DFT results

Hf$_{2}$Pt$_{3}$Zn in P4mm, No. 99; r2SCAN meta-GGA; volume per atom 17 Å³/atom
SmNi4Sn2 in I4/mcm; r2SCAN meta-GGA; volume per atom 16 Å³/atom
Al$_{72}$O$_{71}$N$_{24}$Se in Cm, No. 8; r2SCAN meta-GGA; volume per atom 9 Å³/atom
Mn$_{2}$Fe$_{3}$ in C2/c, No. 15; r2SCAN meta-GGA; volume per atom 13 Å³/atom
SrPrInO$_{4}$ in P2$_{1}$2$_{1}$2$_{1}$, No. 19; HSE06 hybrid DFT; volume per atom 15 Å³/atom
ZrZnAl$_{2}$ in P4/mmm, No. 123; r2SCAN meta-GGA; volume per atom 17 Å³/atom
rocksalt strontium sulfide; HSE06 hybrid DFT; volume per atom 28 Å³/atom; vs measured: volume 27.27 Å³/atom (diffraction)
SrRu4Sb12 in Im-3; r2SCAN meta-GGA; volume per atom 24 Å³/atom
Ag$_{8}$Pd(BC$_{4}$N$_{4}$)$_{7}$(CN)$_{4}$ in P1, No. 1; r2SCAN meta-GGA; volume per atom 18 Å³/atom
TlSbO$_{2}$ in C2/c, No. 15; rev-vdW-DF2; volume per atom 21 Å³/atom
CoNiSi$_{4}$ in R$\bar{3}$m, No. 166; DFT (PBEsol); volume per atom 13 Å³/atom
WFeP in Pnma, No. 62; DFT (PBEsol); volume per atom 12 Å³/atom
Hg$_{2}$ZnTe$_{3}$ in Cc, No. 9; r2SCAN meta-GGA; volume per atom 33 Å³/atom
lithium magnesium germanate in Pmn2$_{1}$, No. 31; HSE06 hybrid DFT; volume per atom 11 Å³/atom
Rh$_{7}$As in Fm$\bar{3}$m, No. 225; r2SCAN meta-GGA; volume per atom 14 Å³/atom
Pd$_{32}$B in Pm$\bar{3}$m, No. 221, no spin; r2SCAN+rVV10; volume per atom 15 Å³/atom
Sc12Al11AsN24 in Pm; HSE06 hybrid DFT; volume per atom 12 Å³/atom
TaNb$_{6}$Sb in Pm$\bar{3}$, No. 200; DFT (PBEsol); volume per atom 18 Å³/atom
SrAs$_{2}$O$_{6}$ in P$\bar{3}$1m, No. 162; r2SCAN meta-GGA; volume per atom 12 Å³/atom
La$_{6}$Fe$_{13}$Al in I4/mcm, No. 140; r2SCAN meta-GGA; volume per atom 20 Å³/atom
MoRu$_{2}$ in C2/m, No. 12; r2SCAN meta-GGA; volume per atom 14 Å³/atom
Bi2CdTiO6 in R3; HSE06 hybrid DFT; volume per atom 14 Å³/atom
CoHF$_{3}$ in P2$_{1}$/c, No. 14; r2SCAN+rVV10; volume per atom 10 Å³/atom
Nb2MoO8 in P1; r2SCAN+rVV10; volume per atom 14 Å³/atom